{"compound": "D03 Fe3Ga", "observed": "Fe3Ga (Pm-3m): volume 12.67 Å³/atom (diffraction)", "method": "rev-vdW-DF2", "volume [Å³ per atom]": 11.7}
{"compound": "KYbSiS4", "space_group": "P21", "method": "PBE", "formation energy [eV per atom]": -1.26}
{"compound": "Cs1 H2 O4 P1", "space_group": "P2_1/m, monoclinic", "observed": "a = 7.912, b = 6.383, c = 4.882 Å (295 K, on the paper's own axes)", "method": "PBEsol", "lattice constant a [Å]": 4.891, "lattice constant b [Å]": 6.271, "lattice constant c [Å]": 8.060, "cell angle β [degrees]": 110.49}
{"compound": "chalcopyrite ZnSnP2", "method": "RPBE", "remark": "without LO-TO splitting", "highest zone-center phonon [cm⁻¹]": 329}
{"compound": "Cs5P5Se12", "space_group": "P-4", "observed": "optical gap 2.17 eV (approximate absorption edge)", "method": "PBEsol", "computed least direct gap [eV]": 1.46}
{"compound": "HgCr2S4", "space_group": "Fd-3m", "method": "r²SCAN+D3", "remark": "D3 may have made this false; the highest polar mode's", "TO phonon at Γ [cm⁻¹]": 367}
{"compound": "Ca2AlNbO6", "space_group": "P21/c", "method": "HSE06", "computed least direct gap [eV]": 5.25}
{"compound": "antifluorite Mg2Sn", "system": "structure relaxed at the r²SCAN level", "observed": "electronic permittivity 15.5", "method": "r²SCAN with independent particles and r²SCAN's gap", "electronic permittivity": 15.6}
{"compound": "full-Heusler Pd2MnSn", "observed": "saturation moment per atom 1.06 μB (L21, spontaneous magnetisation at 4.2 or 5 K)", "method": "optB88-vdW", "magnetic moment [μB per atom]": 1.04}
{"compound": "Heusler Ru2TiSi", "method": "LDA", "volume [Å³ per atom]": 12.8}
{"compound": "PbF2", "space_group": "Fm-3m", "observed": "bulk modulus 63 GPa (at 296 K, from adiabatic elastic data)", "method": "PBE0", "bulk modulus [GPa]": 72}
{"compound": "full-Heusler Fe2VSn", "method": "PBE", "spin moment of Fe [μB]": 1.46, "spin moment of V [μB]": 0.00}
{"compound": "Ge2 Na2 S6 Zn1", "space_group": "Cc, monoclinic", "observed": "volume 22.68 Å³/atom (293 K, diffraction)", "method": "B3LYP", "remark": "it relaxed far from the starting structure", "volume [Å³ per atom]": 25.3}
{"compound": "N8 Si5 Sr2", "space_group": "Pmn2_1, orthorhombic", "system": "structure relaxed at the r²SCAN level", "observed": "optical gap 4.4 eV (approximate, reflection spectrum)", "method": "evGW0", "computed least direct gap [eV]": 5.28}
{"compound": "Ru2VGe", "space_group": "Fm-3m", "method": "PET-OMATPES (a learned potential that was trained on r²SCAN), at its own relaxed structure and not DFT's", "volume [Å³ per atom]": 13.4}
{"compound": "YAB (YAl3(BO3)4)", "observed": "Debye temperature 820 K (calorimetric, approximate value, from 1.5-25 K data, specific heat)", "method": "SCAN", "longitudinal speed of sound [km/s]": 9.39, "transverse speed of sound [km/s]": 4.95, "Debye temperature [K]": 784}
{"compound": "413 MAX phase AlTi4N3", "observed": "highest zone-centre phonon 592 cm⁻¹ (300 K, Raman scattering)", "method": "SCAN", "remark": "without LO-TO splitting", "highest zone-center phonon [cm⁻¹]": 614}
{"compound": "Au1 Cl3", "space_group": "P2_1/c, monoclinic", "observed": "formation enthalpy -118.4 kJ/mol (298 K)", "method": "MACE-MPA-0 (a learned potential that was trained on PBE), at its own relaxed structure and not DFT's", "formation energy [eV per atom]": -0.26}
{"compound": "matlockite-type BiOI", "method": "PET-OMAD, harmonic, on a structure that the potential relaxed and DFT didn't", "remark": "without LO-TO splitting", "highest zone-center phonon [cm⁻¹]": 425}
{"compound": "Ba1 Ir1 O3", "space_group": "Pm-3m, cubic", "observed": "Ba1 Ir1 O3 (3C): Debye temperature 335 K (calorimetric, low-temperature specific heat)", "method": "BLYP", "longitudinal speed of sound [km/s]": 4.87, "transverse speed of sound [km/s]": 2.38, "Debye temperature [K]": 327}
{"compound": "monoclinic LaPO4", "observed": "bulk modulus 117 GPa (polycrystal)", "method": "HSE06", "bulk modulus [GPa]": 111}
{"compound": "PrAs", "space_group": "Fm-3m", "method": "r²SCAN+D3", "remark": "4f levels left out", "computed band gap [eV]": 0.00}
{"compound": "Ni3 O6 Te1", "space_group": "R3, rhombohedral", "method": "HSE06", "Debye temperature [K]": 561}
{"compound": "scacchite (MnCl2)", "space_group": "R-3m, rhombohedral", "method": "LDA", "computed band gap [eV]": 1.43}